Calculated properties

According to HSE06, a Ge-for-Sc substitution (site 1 of 2) in Y3ScO6 (space group R-3, rhombohedral) (1 in 4) has a calculated widest band gap in the vicinity of the Fermi level of 4.006 eV, a calculated E_LUMO − E_HOMO of 1.116 eV, a total spin magnetic moment of the cell of 1 μB and a largest atomic spin magnetic moment of 0.293 μB.
According to HSE06, Ge substituting for In in AgInHfS4 (space group Imma) (1 in 4) has a calculated widest band gap in the vicinity of the Fermi level of 0.647 eV and a calculated E_LUMO − E_HOMO of 0.000 eV.
At the r2SCANh level, a P-for-O substitution (next to 1 Ge and 1 Hf) in Sr3HfGe2O9 (space group P-3m1, trigonal) (1 in 27) shows a calculated widest band gap in the vicinity of the Fermi level of 1.889 eV, a calculated E_LUMO − E_HOMO of 1.889 eV, a total spin magnetic moment of the cell of 1 μB and a largest atomic spin magnetic moment of 0.390 μB.
According to LDA, As substituting for O (site 1 of 6) in Zn2BiVO6 (space group P-1) (1 in 24) (remark: doubtful) has a calculated widest band gap in the vicinity of the Fermi level of 0.904 eV. In experiments on undoped Zn2BiVO6 (P-1), the band gap is 2.4 eV (powder, diffuse reflectance).
According to SCAN0, ordered In0.5Ga0.5As0.5Sb0.5 (space group P-4m2, tetragonal) has a calculated widest band gap in the vicinity of the Fermi level of 0.839 eV and a calculated E_LUMO − E_HOMO of 0.839 eV.
At the r2SCANh level, a Pb-for-Hg substitution in α-mercury sulfide (1 in 12) shows a calculated widest band gap in the vicinity of the Fermi level of 1.779 eV and a calculated E_LUMO − E_HOMO of 1.779 eV. When undoped HgS (P3221) is measured, the band gap is 2.0 eV.
According to WC, a sheet of Ag2RuBr6 has a calculated widest band gap in the vicinity of the Fermi level of 1.453 eV and a calculated E_LUMO − E_HOMO of 0.000 eV.
At the DD-RSH-CAM level, a neutral Mo-site vacancy in Mg3MoO6 (space group R3, rhombohedral) (70-atom cell) (remark: doubtful) shows a calculated widest band gap in the vicinity of the Fermi level of 4.043 eV.